Computed values

Within LDA, MgCdSSe (#31) (remark: doubtful: it includes the strain energy of another functional's geometry) is found to have a formation energy of -0.99 eV per atom.
Within GGA-PBEsol, a neutral Ba vacancy (8-fold site) in Ba3CrO5 (I4/mcm) (36-atom cell) is found to have a net spin moment of the cell of 6 μB and a largest spin moment on one atom of 1.164 μB.
Within PET-MAD-S 1.6 (machine-learned potential), As$_\text{N}$ (site 2 of 2) in orthorhombic ZnSiN$_{2}$ (1 of 16 replaced) is found to have a substitution energy of 4.10 eV.
Sc3Zn4Sn2 (P-62m) was studied in rMS-RPBEl, where its volume equals 19.2 Å³ per atom.
Within r²SCAN, a (001)-oriented slab of Pb$_{2}$RuBiO$_{6}$ (roughly 8 angstroms thick, using the ordered phase's crystallographic axes, outermost lead atoms replaced by tin) is found to have an electron affinity of 4.97 eV.
Neutral V$_\text{Cl}$ (next to 3 Mn) in MgMn$_{2}$Cl$_{6}$ (#12) (36-atom supercell) was studied in r2SCAN+rVV10 (remark: not the ground state), where its mean outward shift of the defect site's first shell of neighbours equals -0.098 Å and its largest shift of a host atom equals 0.153 Å.
Within SevenNet-l3i5 (machine-learned potential), Nb8RuIr3Co12 (R-3m) (remark: doubtful: the cell and its end members may not have kept one structure) is found to have an energy of mixing from Nb2IrCo3 and Nb2RuCo3 in the R-3m structure of -1.011 meV/atom.
Within r²SCAN, Pt3RhAl4 (Im-3m) is found to have a calculated band gap of 0.00 eV.
Within r²SCAN, neutral V$_\text{Sn}$ (site 2 of 3) in Sr$_{2}$MgGa$_{3}$Sn$_{4}$ (#21) (30-atom cell, chemical potentials of the pure elements) (remark: doubtful) is found to have a formation energy of 0.14 eV.
Mg$_{4}$SnSiO$_{8}$ (#12) was studied in HSE, where its calculated widest gap near the Fermi level equals 5.001 eV and its calculated gap between filled and empty levels equals 5.001 eV.
Within SevenNet-l3i5 (machine-learned potential), Ti2Co (I4/mmm) is found to have a volume of 14.5 Å³ per atom. In experiments on Ti2Co (Fd-3m), the volume is 12.70 Å³/atom (diffraction).
A (100)-oriented slab of RuB$_{2}$ (thickness ≈ 10 Å, Fe substituted for the outermost Ru) was studied in r2SCAN+rVV10, where its work function equals 5.08 eV.